Formula, Space group, lab value, Theory, Result
SnBrI, Pnma, -, rVV10, density 5.196 g/cm³; mean distance to the nearest neighbour 2.959 Å; lattice constant a 8.867 Å; lattice constant b 4.423 Å; lattice constant c 10.61 Å; mean distance from the Br site to its 3 nearest neighbours 3.063 Å
Co₂Cu₂Ru₃, C2/m, -, PBEsol, density 10.76 g/cm³; mean distance to the nearest neighbour 2.503 Å; lattice constant a 11.02 Å; lattice constant b 2.588 Å; lattice constant c 6.370 Å; β of the conventional cell 111.3 °
PdPtZr₂, P2₁/m, -, r²SCAN, density 10.53 g/cm³; mean distance to the nearest neighbour 2.790 Å; lattice constant a 5.478 Å; lattice constant b 4.315 Å; lattice constant c 6.792 Å; β of the conventional cell 108.1 °
MoReSe₄, Cmmm, -, r²SCAN, density 7.823 g/cm³; mean distance to the nearest neighbour 2.477 Å; lattice constant a 8.595 Å; lattice constant b 8.611 Å; lattice constant c 3.431 Å; mean distance from the Mo site to its 6 nearest neighbours 2.508 Å
Al₃NiPt₂, Fmmm, -, r²SCAN, density 8.904 g/cm³; mean distance to the nearest neighbour 2.517 Å; lattice constant a 8.183 Å; lattice constant b 8.195 Å; lattice constant c 11.79 Å
HfU₂, P6/mmm, -, r²SCAN, density 17.83 g/cm³; mean distance to the nearest neighbour 2.863 Å; lattice constant a 4.914 Å; lattice constant c 2.915 Å; mean distance from the Hf site to its 14 nearest neighbours 3.150 Å
Cu₇LiO₄, C2/m, -, r²SCAN, density 5.612 g/cm³; mean distance to the nearest neighbour 1.832 Å; lattice constant a 5.996 Å; lattice constant b 6.015 Å; lattice constant c 8.464 Å; β of the conventional cell 90.77 °
La₂SbSe, Imma, -, PBEsol, density 6.512 g/cm³; mean distance to the nearest neighbour 3.100 Å; lattice constant a 8.853 Å; lattice constant b 12.50 Å; lattice constant c 8.822 Å
In₂Ba₂O₅, C2/m, -, r²SCAN, density 6.273 g/cm³; mean distance to the nearest neighbour 2.202 Å; lattice constant a 11.83 Å; lattice constant b 4.357 Å; lattice constant c 6.355 Å; β of the conventional cell 109.2 °
Rh₃CrCa₂, R3̄m, -, PBEsol, density 7.139 g/cm³; mean distance to the nearest neighbour 2.676 Å; lattice constant a 5.448 Å; lattice constant c 11.97 Å; mean distance from the Cr site to its 6 nearest neighbours 2.540 Å
Cd₄CuMnSc₂, Amm2, -, PBEsol, density 7.308 g/cm³; mean distance to the nearest neighbour 2.750 Å; lattice constant a 8.888 Å; lattice constant b 3.239 Å; lattice constant c 10.39 Å; mean distance from the Cd site to its 12 nearest neighbours 3.007 Å
NbC, P6̄m2, NbC (Fm-3m): density = 7.6 g/cm³ (given as specific gravity), r²SCAN, density 7.508 g/cm³; mean distance to the nearest neighbour 2.274 Å; lattice constant a 3.059 Å; lattice constant c 2.864 Å; shortest distance from Nb to another atom 2.274 Å
CdScRhPt, F-43m, -, r²SCAN, density 11.33 g/cm³; mean distance to the nearest neighbour 2.788 Å; lattice constant a 6.439 Å; mean distance from the Cd site to its 8 nearest neighbours 2.788 Å
BiSn₂Ag₁₂P, I4/mmm, -, r²SCAN, density 9.803 g/cm³; mean distance to the nearest neighbour 2.926 Å; lattice constant a 6.055 Å; lattice constant c 16.37 Å; mean distance from the P site to its 12 nearest neighbours 2.939 Å
C₁₀H₈N₂Te₂, P2₁/c, -, rVV10, density 2.522 g/cm³; mean distance to the nearest neighbour 1.277 Å; lattice constant a 6.205 Å; lattice constant b 6.826 Å; lattice constant c 14.21 Å; β of the conventional cell 115.9 °
Pd₂ZrMg, I4mm, -, r²SCAN, density 7.770 g/cm³; mean distance to the nearest neighbour 2.808 Å; lattice constant a 6.542 Å; lattice constant c 13.12 Å
Pd2CoNi4, Imm2, -, PBEsol, density 10.26 g/cm³; mean distance to the nearest neighbour 2.457 Å; lattice constant a 2.582 Å; lattice constant b 3.520 Å; lattice constant c 18.04 Å; mean distance from the Pd site to its 12 nearest neighbours 2.585 Å
Cr₃Ge₅Se₂Te₆, Cm, -, PBEsol, density 6.439 g/cm³; mean distance to the nearest neighbour 2.769 Å; lattice constant a 7.036 Å; lattice constant b 4.030 Å; lattice constant c 26.33 Å; β of the conventional cell 94.89 °
Zn₁₇La₂, R3̄m, "a = 9.132, c = 13.334 Å (diffraction)", PBEsol, density 7.627 g/cm³; mean distance to the nearest neighbour 2.621 Å; lattice constant a 8.955 Å; lattice constant c 13.07 Å; mean distance from the Zn site to its first shell of neighbours 2.696 Å
Cu₂Ni₂NbTi, P3̄m1, -, r²SCAN, density 8.269 g/cm³; mean distance to the nearest neighbour 2.466 Å; lattice constant a 4.165 Å; lattice constant c 5.149 Å; mean distance from the Cu site to its 11 nearest neighbours 2.614 Å
Hf2WV2Se10, P-3m1, -, rVV10, density 6.887 g/cm³; mean distance to the nearest neighbour 2.617 Å; lattice constant a 3.609 Å; lattice constant c 30.62 Å; mean distance from the W site to its 6 nearest neighbours 2.620 Å
CaIn2Po4, I422, -, r²SCAN, density 7.074 g/cm³; mean distance to the nearest neighbour 3.009 Å; lattice constant a 8.464 Å; lattice constant c 7.245 Å; mean distance from the In site to its 4 nearest neighbours 2.916 Å
Ru₂Ta₂SiGe, Pm, -, r²SCAN, density 12.17 g/cm³; mean distance to the nearest neighbour 2.540 Å; lattice constant a 4.325 Å; lattice constant b 3.172 Å; lattice constant c 6.718 Å; β of the conventional cell 100.2 °
Au₃NiKC₆N₆, P312, -, r²SCAN, density 4.574 g/cm³; mean distance to the nearest neighbour 1.464 Å